{"compound": "trigonal YScInN3", "space_group": "P3m1, No. 156", "system": "-1% uniaxial strain parallel to [0001]", "method": "DFT-LDA", "remark": "doubtful", "hole conductivity effective mass (directional harmonic mean) [mₑ]": 0.565}
{"compound": "Co2TiO4", "space_group": "Imma", "method": "r2SCAN meta-GGA", "net spin moment [μB/atom]": 0.00}
{"compound": "tetragonal YAgAs2", "space_group": "P4/nmm, No. 129", "method": "SevenNet-0 (machine-learned potential)", "ΔE_f [eV atom⁻¹]": -0.77}
{"compound": "monoclinic ordered PtSi0.75Ge0.25", "space_group": "Pm, No. 6", "method": "revTPSS", "remark": "doubtful: it includes the strain energy of another functional's geometry", "ΔE_f [eV atom⁻¹]": -0.64}
{"compound": "L12 Pt3In", "method": "DFT (PBEsol)", "stiffness matrix element C44 [GPa]": 97.48, "Voigt-Reuss-Hill Poisson ratio ν_VRH": 0.350, "polycrystalline longitudinal elastic wave velocity v_l [km/s]": 4.260, "aggregate shear-wave velocity V_S [km/s]": 2.045, "Debye temperature (elastic) [K]": 272.1, "measured": "Debye temperature = 272 K (Cu3Au type, calorimetric, extrapolated to 0 K)"}
{"compound": "trigonal Sn3Ta3C4Ge2", "space_group": "P3m1, No. 156", "method": "r2SCAN meta-GGA", "N(E) within ~0.4 eV of E_F [states/eV per atom]": 0.452}
{"compound": "hexagonal B6N5P", "space_group": "P-6m2, No. 187", "method": "PBE+D3", "electron effective mass m* [mₑ]": 0.11}
{"compound": "rhombohedral ordered Ge0.9Si0.1", "space_group": "R3m, No. 160", "method": "MACE-MPA-0 (machine-learned potential)", "shear modulus (VRH average) [GPa]": 43.20, "modulus of elasticity (Hill average) [GPa]": 108.7, "stiffness matrix element C11 [GPa]": 140.0, "stiffness matrix element C12 [GPa]": 46.31, "stiffness matrix element C13 [GPa]": 38.09, "stiffness matrix element C33 [GPa]": 148.2}
{"compound": "rock-salt MgS", "space_group": "Fm-3m", "method": "r2SCAN meta-GGA", "theoretical energy gap [eV]": 3.55}
{"compound": "B-Ta2O5", "system": "ε_biax = +1.5% in the (010) plane", "method": "r2SCAN meta-GGA", "maximum distance from O to its first-shell neighbors [Å]": 2.159, "relative change in the (010) interplanar spacing [%]": -1.253}
{"compound": "rhombohedral ordered ScI1.5Br1.5", "space_group": "R3, No. 146", "method": "PBE+D3(BJ)", "low-frequency dielectric constant": 8.8}
{"compound": "tetragonal RbYCr2O6", "space_group": "P4/mmm, No. 123", "system": "non-spin-polarized", "method": "DFT (PBE)", "volume per atom [A^3/atom]": 11.0}
{"compound": "orthorhombic Ba3Ti2PbO9", "space_group": "Cmmm, No. 65", "method": "RPBE", "hole conductivity effective mass (directional harmonic mean) [mₑ]": 1.462}
{"compound": "monoclinic ordered W0.375Mo0.625", "space_group": "C2/m, No. 12", "system": "applied [001]–[010] shear of +2.25%", "method": "DFT (PBEsol)", "mean nearest-neighbour distance [Å]": 2.702, "shortest W nearest-neighbour distance [Å]": 2.703, "maximum distance from W to its first-shell neighbors [Å]": 2.738}
{"compound": "rhombohedral Hf3N2", "space_group": "R3m, No. 160", "system": "ε_biax = +0.8% in the (10-10) plane", "method": "DFT (PBEsol)", "volume per atom [A^3/atom]": 13.8}
{"compound": "tetragonal CuZnO2", "space_group": "P-4m2, No. 115", "system": "pressure: 4 GPa", "method": "DFT (PBEsol)", "volume per atom [A^3/atom]": 11.2}
{"compound": "1T-TiSe2", "system": "ε_biax = +1% in the (0001) plane", "method": "DFT-LDA", "lowest zone-center optical phonon frequency (negative if imaginary) [1/cm]": 143.2}
{"compound": "cubic Co2Si", "space_group": "Fm-3m, No. 225", "system": "FM ordering", "method": "r2SCAN meta-GGA", "remark": "doubtful", "N(E) within ~0.4 eV of E_F [states/eV per atom]": 1.107, "DOS spin polarization near E_F [%]": -59.52}
{"compound": "ordered SnS1.5Se0.5", "system": "two-dimensional structure", "method": "HSE06@PBE", "remark": "doubtful", "ionization potential [eV]": 6.30}
{"compound": "Mg4Sb2O9", "space_group": "P-3c1", "method": "PET-MAD-S 1.6 (machine-learned potential)", "remark": "without LO-TO splitting", "highest-frequency Γ mode without LO–TO splitting [1/cm]": 753}
{"compound": "orthorhombic Ba2SrZr3O9", "space_group": "Amm2, No. 38", "method": "DFT (PBE)", "ΔE_f [eV atom⁻¹]": -3.30}
{"compound": "MnCu2Al Heusler alloy", "method": "r2SCAN meta-GGA", "lowest zone-center optical phonon frequency (negative if imaginary) [1/cm]": 150.9}
{"compound": "cubic ordered Mg0.5Cd0.5Ag", "space_group": "Fm-3m, No. 225", "method": "r2SCAN meta-GGA", "unit-cell edge length a [Å]": 6.640, "calculated density [g/cc]": 7.996, "mean nearest-neighbour distance [Å]": 2.875, "measured": "a = 6.639 Å (diffraction)"}
{"compound": "orthorhombic GaSBr", "space_group": "Pmmn, No. 59", "method": "rev-vdW-DF2", "volume per atom [A^3/atom]": 23.1}
{"compound": "rhombohedral ordered SnS0.6Te0.4", "space_group": "R-3m, No. 166", "method": "DFT (PBEsol)", "ΔE_f [eV atom⁻¹]": -0.37}
{"compound": "orthorhombic HfWO5", "space_group": "Pmn21, No. 31", "system": "ε_biax = +2% in the (100) plane", "method": "HSE06@PBE", "theoretical smallest valence-to-conduction band gap at the same k-point [eV]": 2.748}
{"compound": "orthorhombic In2AlN2As", "space_group": "Imm2, No. 44", "method": "DFT-LDA", "N(E) within ~0.2 eV of E_F [states/eV per atom]": 0.034}
{"compound": "lithiophilite (LiMnPO4)", "system": "ε_biax = -2.4% in the (001) plane", "method": "PET-OMat-S (machine-learned potential)", "volume per atom [A^3/atom]": 10.8, "measured": "unstrained LiMnPO4 (Pnma): volume = 10.81 Å³/atom (diffraction)"}
{"compound": "trigonal HfTaV4N6", "space_group": "P3m1, No. 156", "system": "ε_biax = -1.6% in the (10-10) plane", "method": "SevenNet-0 (machine-learned potential)", "volume per atom [A^3/atom]": 9.5}
{"compound": "NaBiS2", "space_group": "R-3m", "system": "+1.6% biaxial strain in the (0001) plane", "method": "r2SCAN+D3(BJ)", "remark": "doubtful", "hole conductivity effective mass (directional harmonic mean) [mₑ]": 0.804}
{"compound": "trigonal ordered Mg0.25Zn0.75O", "space_group": "P3m1, No. 156", "system": "ε_biax = -0.75% in the (10-10) plane", "method": "DFT (PBE)", "relative change in the (10-10) interplanar spacing [%]": 0.786}
{"compound": "HgZn3S3Se", "space_group": "P3m1", "method": "Stillinger-Weber (force field)", "lowest zone-center optical phonon frequency (negative if imaginary) [1/cm]": 47.37}